Computed values

When orthorhombic GeO8Si3 (Immm) is calculated with r2SCAN, the calculated electronic band gap is 4.64 eV.

We ran HSEsol on trigonal AlN2Sc (P3m1) (-2.4% uniaxial strain along [11-20]) and found that its calculated electronic band gap is 4.42 eV.

We ran mBJ on rhombohedral Al2GaInO6 (R3) and found that its calculated electronic band gap is 4.79 eV.

We ran r²SCAN0 on cubic O3SrTi (Pm-3m) and found that its calculated electronic band gap is 4.38 eV. When it is measured, the band gap is 3.2 eV (298 K).

We ran HSE06@PBE on orthorhombic InS (started as Pnnm) and found that its calculated electronic band gap is 1.51 eV. In experiments on it, the band gap is 1.9 eV (orthorhombic).

When tetragonal LaNbO4 (+1.5% biaxial strain in the (001) plane) is calculated with PBE, the calculated electronic band gap is 4.03 eV. Measurements on unstrained LaNbO4 (monoclinic fergusonite, C2/c) find a band gap of 4.35 eV (powder, UV-vis diffuse reflectance).

We ran HSE06 on cubic Cs2I6W (Fm-3m) and found that its calculated electronic band gap is 0.00 eV.

When monoclinic CrNbS2Se2 (P2/m) (-1.2% uniaxial strain along [010]) is calculated with vdW-DF2, the calculated electronic band gap is 0.00 eV.

We ran HSE06@PBE on HfSnO4 (R-3m) and found that its calculated electronic band gap is 3.80 eV.

When rhombohedral As3Ga2In5P4 (R3m) is calculated with r2SCAN (remark: doubtful: so small a gap may close between the k-points), the calculated electronic band gap is 0.06 eV.

We ran HSEsol on trigonal Cl2Co (P-3m1) and found that its calculated electronic band gap is 3.79 eV. Measurements on Cl2Co (R-3m) find an optical gap of 3.35 eV (single crystal, charge-transfer absorption edge).

We ran LDA on tetragonal Ca2NbO6Ti (P4/mmm) (on the lattice of Sr2TiNbO6) and found that its calculated electronic band gap is 0.00 eV.

When hexagonal PbSi (P63/mmc) is calculated with PBEsol, the calculated electronic band gap is 0.00 eV.

When tetragonal AgAlCu (I4mm) is calculated with PW91, the calculated electronic band gap is 0.00 eV.

When tetragonal AgH2N (I-4) is calculated with HSE06, the calculated electronic band gap is 1.17 eV.

We ran LDA on tetragonal F4H4NSc (I4/mcm) and found that its calculated electronic band gap is 5.91 eV.